- nickel tellurite (R$\bar{3}$): r²SCAN+U maximum local moment m$_{max}$ 1.70 μB, magnetization 0.00 T, E(lowest non-FM order) − E(FM) -9 meV per magnetic atom; vs expt.: NiTeO3 (Pnma): ordered moment 1.88 μB (for Ni, along b, 2.5 K, neutron powder diffraction)